crystal & space group & case & theory & remark & result & measured \\
\hline
Mn6Ta5Hf & Cmmm & - & GGA-PBEsol & - & density of states within about 0.4 eV of the Fermi level 0.558 states/eV per atom & - \\
Ni5Ge & - & (100) film, about 11 Å thick & HISS & - & calculated band gap 0.00 eV & - \\
KHBr2 & P6_3/mmc & - & HSE & - & calculated smallest direct gap 5.605 eV & - \\
IrSr4O6 & R-3c & Pb dopant on an Ir site, substituted fraction x = 1/4 & DFT-LDA & - & net spin moment of the cell 3 μB; largest spin moment on one atom 0.663 μB & - \\
InHBr & C2/m & - & GGA-PBEsol & - & volume 28.8 Å³/atom & - \\
PdTa & P4/nmm & W dopant on a Ta site, substituted fraction x = 1/16 & r²SCAN & - & density of states within about 0.4 eV of the Fermi level 0.617 states/eV per atom & - \\
Mg2LaPt2 & I4/mmm & (100) surface, 8.1 Å film & SevenNet-l3i5 (machine-learned potential) & - & surface energy 0.78 J/m2 & - \\
TaGaO4 & Pbcn & Si dopant on a Ga site, substituted fraction x = 1/8 & r2SCAN+SOC & - & calculated widest gap near the Fermi level 3.582 eV; calculated gap between filled and empty levels 0.000 eV & undoped TaGaO4 (P2/c): band gap = 4.61 eV (powder, diffuse reflectance) \\
V2Ir9Ni & P4/mmm & - & mBEEF & - & density of states within about 0.4 eV of the Fermi level 0.837 states/eV per atom & - \\
Fe2Ni & Pnma & (100) surface, 10.0 Å film & BLYP & - & density of states within about 0.2 eV of the Fermi level 0.910 states/eV per atom; spin polarisation near the Fermi level -68.38 %; largest spin moment on one atom 3.047 μB & - \\
ordered RuAs1.5P0.5 & Pm & Re dopant on a Ru site (next to 5 As and 1 P), substituted fraction x = 1/8 & HISS & - & calculated gap between filled and empty levels 0.608 eV; net spin moment of the cell 1 μB; largest spin moment on one atom 0.704 μB & - \\
Ni5Sn & R32 & - & HSE & doubtful: the cells may be in different spin or electronic states, so their differences needn't come from the stated change & density of states within about 0.4 eV of the Fermi level 0.424 states/eV per atom; spin polarisation near the Fermi level -36.05 %; largest spin moment on one atom 0.862 μB & - \\